crystal & symmetry & system & method & remark & result & measured \\
\hline
hexagonal Ni$_3$Ta & P6$_3$/mmc & - & SevenNet-0 (machine-learned potential) & - & cell volume per atom 12.3 Å³/atom & Ni3Ta (Pmmn): volume = 12.34 Å³/atom (diffraction) \\
FePtPd3Ir3 & Pmm2 & on the lattice of FePtPd3Ni3 & r2SCAN & - & mean nearest-neighbour distance 2.605 Å; mean bond length between the Ir site and its 12 nearest neighbours 2.648 Å & - \\
tetragonal Ga$_4$MoVTa & I-4m2 & - & r2SCAN & doubtful: the average over energy may be far from the value at the Fermi level itself, and can even change the other way & average DOS within approximately ±0.2 eV of the Fermi level 0.637 states/eV per atom & - \\
monoclinic HgPb$_2$O$_2$Cl$_2$ & C2/m & - & r2SCAN & - & E$_f$ -1.16 eV per atom & - \\
trigonal SnTaSe$_4$ & P-3m1 & - & HSE06+D3(BJ) & - & average DOS within approximately ±0.2 eV of the Fermi level 0.276 states/eV per atom & - \\
monoclinic USr$_2$P$_2$O$_{10}$ & C2/m & - & MACE-MPA-0 (machine-learned potential) & - & E$_f$ -3.02 eV per atom & - \\
rock-salt InP & - & P = 1 GPa & PBEsol & - & elastic stiffness coefficient c$_{44}$ 27.56 GPa; Poisson's ratio ν$_H$ in the Hill approximation 0.307; aggregate compressional wave velocity V$_P$ 4.877 km s⁻¹; transverse acoustic velocity v$_T$ in polycrystalline form 2.575 km s⁻¹; θ$_D$^el 315.2 K & InP (F-43m) at ambient pressure: Poisson's ratio = 0.292 (isotropic average of measured elastic constants), longitudinal speed of sound = 5.16 km/s; InP (zincblende, F-43m) at ambient pressure: transverse speed of sound = 3.1 km/s (300 K), Debye temperature = 321 K (0 K) \\
tetragonal Pb$_4$CdS$_5$ & I4/mmm & uniaxial strain ε = -1% along [100] & r2SCAN & - & cell volume per atom 25.6 Å³/atom & - \\
Al2SSeTe & Cm & on the lattice of Ga2SSeTe & evGW0@r2SCAN & - & calculated energy gap 2.70 eV & - \\
Cs2CdSbH & P21/m & - & mBJ & doubtful & harmonic mean of the directional hole effective masses 0.461 mₑ & - \\
tetragonal Bi$_2$Sc$_2$Cs$_2$S & I4/mmm & - & PBEsol & - & cell volume per atom 34.0 Å³/atom & - \\
tetragonal GaCo$_2$Ir$_2$Mn$_2$Si & P-4m2 & ε$_{biax}$ = +1.5% in the (001) plane, all other strains zero & r2SCAN & - & calculated energy gap 0.00 eV & - \\